When Ga₂In₂P₃As in Cc, monoclinic is calculated with PET-OMAD-S (machine-learned potential), the cell volume per atom is 23.4 Å³ per atom.

In the lab, CaSiO3 (P-1) at ambient pressure shows a volume of 12.18 Å³/atom (diffraction). When davemaoite (calcium metasilicate) in Pm3̄m, cubic (at 9 GPa) is calculated with DFT-r2SCAN, the cell volume per atom is 8.8 Å³ per atom.

In experiments on CuInS2 (I-42d), the volume is 21.04 Å³/atom (diffraction). We ran DFT-HSE06 on CuAu-ordered copper indium sulfide and found that its cell volume per atom is 21.5 Å³ per atom.

When Mg₃BeN₂O in P4/mmm, tetragonal is calculated with DFT-r2SCAN, the cell volume per atom is 10.2 Å³ per atom.

We ran DFT-PBEsol on Cs₂K₂Zn₄Sb₃P in Cm, monoclinic (+1.6% [001] uniaxial strain) and found that its cell volume per atom is 31.4 Å³ per atom.

We ran DFT-PBEsol on Sr₂OTe in P4/nmm, tetragonal (at 2 GPa) and found that its cell volume per atom is 25.5 Å³ per atom.

We ran DFT-r2SCAN on InGa₃AsSb₃ in Amm2, orthorhombic (remark: doubtful: two programs disagree under PBEsol) and found that its cell volume per atom is 28.8 Å³ per atom.

When MnFe₂ in Fmmm, orthorhombic is calculated with DFT-PBEsol, the cell volume per atom is 10.7 Å³ per atom.